| Formula | Symmetry | System | Theory | Result | measured |
|---|---|---|---|---|---|
| SnSiC$_{2}$ | P$\bar{4}$m2 | - | HSE06@PBE | calculated direct band gap 2.866 eV | - |
| SnSiO$_{4}$ | Pmma | - | DFT-r2SCAN | volume 22 A^3/atom | - |
| monoclinic zirconium(IV) oxide | - | - | DFT-PBE | calculated direct band gap 3.604 eV | smallest direct gap 5.3 eV (monoclinic, electron energy loss spectroscopy) |
| 2H-SiC | P63mc | -1% biaxial strain in the (0001) plane | DFT-r2SCAN | E(ε) − E(0) 4.642 meV/atom; mean in-plane normal stress in the tension-positive convention -6.558 GPa | - |
| normal spinel dimagnesium titanate | Fd$\bar{3}$m | - | MS2 | volume 11 A^3/atom | - |
| Cu$_{4}$ClI$_{3}$ | Cm | - | PET-MAD-S 1.6 (machine-learned potential) | Hill shear modulus 14.16 GPa; Young's modulus E in the Hill approximation 38.62 GPa; ν$_{VRH}$ 0.364; polycrystalline P-wave velocity 3.463 km s⁻¹; speed of sound (shear waves, polycrystal) 1.603 km s⁻¹; Debye characteristic temperature from elastic data 183.2 K | - |
| MnCo7O12 | P-1 | - | PBE+U | a-axis lattice constant 6.151 Å; lattice constant b 6.154 Å; c-axis lattice parameter 6.157 Å | - |
| NbCrB$_{7}$C | Pm | same cell size and shape as VCrB$_{7}$C | DFT-PBE | calculated E$_{gap}$ 0.0 eV | - |
| BaCl$_{2}$ (barium dichloride) | P$\bar{6}$2m | -2% strain applied along the [0001] axis | DFT-PBEsol | static relative permittivity 10 | unstrained BaCl2 (Pnma): static permittivity 11.4 (293 K, anhydrous, at 60 MHz) |
| CdSiO$_{3}$ (cadmium metasilicate) | C2/m | same cell size and shape as HgSiO$_{3}$ | HSE06@PBE | calculated direct band gap 3.528 eV | unstrained CdSiO3 (P21/c): band gap 5.1 eV (powder, 10 K, synchrotron UV-VUV luminescence excitation edge) |
| WMoO$_{6}$ | Amm2 | applied [010]–[001] shear of +3.38% | DFT-PBE | calculated direct band gap 1.529 eV | - |
| MnCd$_{3}$SeTe$_{3}$ | Amm2 | under 4 GPa | DFT-PBEsol | a-axis lattice constant 4.389 Å; lattice constant b 8.689 Å; c-axis lattice parameter 12.26 Å; crystallographic density D$_{x}$ 6.069 g/cc; average nearest-neighbor distance ⟨d$_{NN}$⟩ 2.616 Å; average distance from the Cd site to its 4 nearest neighbors 2.711 Å | - |
| HfMn | Pm$\bar{3}$m | - | DFT-PBEsol | crystallographic density D$_{x}$ 12.59 g/cc; average nearest-neighbor distance ⟨d$_{NN}$⟩ 2.714 Å; a-axis lattice constant 3.134 Å; average distance from the Mn site to its 8 nearest neighbors 2.714 Å | - |
| Y$_{3}$Cu$_{2}$ | P6$_{3}$/m | (11$\bar{2}$0)-plane biaxial strain: +3%, cell clamped out of plane | PET-OMat-S (machine-learned potential) | E(ε) − E(0) 15.52 meV/atom; mean in-plane normal stress in the tension-positive convention 3.257 GPa | - |
| CoRhAl4 | R-3m | - | PET-OMat-S (machine-learned potential) | E$_{f}$ -0.5 eV per atom | - |
| Na2Li3CrF8 | R-3m | - | PBE+U | volume 12 A^3/atom | - |